DFT results

formula; space group; system; method; remark; result; experimental value
Mn2CoInN; P4/mmm; -; HSE06; -; net magnetization 1.56 μB/atom; -
In2GaAlO6; Cm; +1% biaxial strain in the (010) plane; SevenNet-0 (machine-learned potential); -; "strain energy 1.811 meV/atom; half-trace of the in-plane stress tensor (compression negative) 2.323 GPa"; -
MgCs2SiTeSe3; Cm; -; AK13; -; "directionally averaged hole effective mass (harmonic mean) 0.995 mₑ; median optical transition energy 7.182 eV"; -
MgIrRuFeC; Pmmm; -; r2SCAN; not the ground state; "longitudinal sound velocity vl (polycrystalline) 5.705 km/s; isotropic aggregate VS 2.949 km/s; Debye temperature from elastic constants 419.9 K"; -
As4Te3; R-3m; -; HSE06; -; D(E) averaged from about 0.2 eV below to about 0.2 eV above EF 0.072 states/eV per atom; -
Os2PO5; I4_1/amd; -3% axial strain in the [001] direction; optB88-vdW; -; D(E) averaged from about 0.4 eV below to about 0.4 eV above EF 0.144 states/eV per atom; -
HfSSe; P6_3mc; -; r2SCAN; -; me* 0.60 mₑ; -
LiLa2FeO6; R-3; +0.75% axial strain in the [0001] direction; r2SCAN; not the ground state; me* 1.51 mₑ; -
Mg2STe; Pmc2_1; -; r2SCAN-L; -; V/N 27.2 Å³ per atom; -
Ti3InN; Pm-3m; (111) in-plane biaxial strain of +1.2%; r2SCAN; -; "unit cell dimension a 4.200 angstrom; D_calc 6.110 g/cc; ⟨dNN⟩ 2.268 angstrom; shortest Ti nearest-neighbour distance 2.100 angstrom; maximum distance from Ti to its first-shell neighbors 2.100 angstrom; lattice strain perpendicular to the (111) planes -1.566 %"; "unstrained Ti3InN (Pm-3m): a = 4.19 Å (powder); unstrained Ti3InN (cubic, Pm-3m): density 6.15 g/cm³ (X-ray density)"
InGaS3; Cmc2_1; (010) in-plane biaxial strain of +2.4%, no out-of-plane cell relaxation; rev-vdW-DF2; -; me* 0.17 mₑ; -
AlSCl; R3m; -; PET-MAD-S 1.6+D3(BJ) (machine-learned potential); -; "stiffness matrix element C44 6.44 GPa; Poisson's ratio νH in the Hill approximation 0.266"; -
HfTa2SiC4; R3m; -; r2SCAN; -; "D_calc 11.82 g/cc; ⟨dNN⟩ 2.174 angstrom; unit cell dimension a 3.129 angstrom; c-axis length 30.64 angstrom; mean Hf-site bond distance (CN = 6) 2.278 angstrom"; -
C2H8IN; C2/m; -; r2SCAN+D3(BJ); without LO-TO splitting; ω_max(Γ) 3153 1/cm; -
Cu3Sn; P6_3/mmc; -; PBEsol; doubtful; D(E) averaged from about 0.2 eV below to about 0.2 eV above EF 0.280 states/eV per atom; -
Cr2GaN; R3m; opposite spins on successive (11-20) layers; r2SCAN; -; V/N 11.6 Å³ per atom; -
MoSe2; P-6m2; at p = 2 GPa; r2SCAN+rVV10; -; "unit cell dimension a 3.286 angstrom; c-axis length 19.66 angstrom; D_calc 6.883 g/cc; ⟨dNN⟩ 2.522 angstrom"; MoSe2 (hexagonal, P63/mmc) at ambient pressure: density 6.9 g/cm³ (298 K)
rock-salt SiC; Fm-3m; -; HSE06; -; computed electronic band gap 0.00 eV; SiC (8-layer polytype, P63mc): band gap 2.8 eV (optical)
Mg5Zr3; I4/mmm; -1.5% biaxial strain in the (001) plane; MS-PBEl; -; "D(E) averaged from about 0.2 eV below to about 0.2 eV above EF 0.984 states/eV per atom; strain energy 1.810 meV/atom; half-trace of the in-plane stress tensor (compression negative) -0.852 GPa"; -
CuInTe2; I-42d; -; optB88-vdW; -; bulk modulus 43 GPa; bulk modulus 36 GPa
Mg4S2I3Br; Cm; with the lattice vectors of Mg4Se2I3Br; rVV10; -; "directionally averaged hole effective mass (harmonic mean) 0.591 mₑ; polycrystalline shear modulus in the Voigt-Reuss-Hill approximation 10.61 GPa; E_Hill 26.78 GPa; Poisson's ratio νH in the Hill approximation 0.262"; -
MgIn2SiN4; I-42m; -; r2SCAN; -; Debye temperature from elastic constants 537.2 K; -
AlGa3Ge4O14; P1; -; HSE12s; -; computed electronic band gap 5.33 eV; -
SrK6F8; R-3; -; LDA; doubtful; directionally averaged hole effective mass (harmonic mean) 5.057 mₑ; -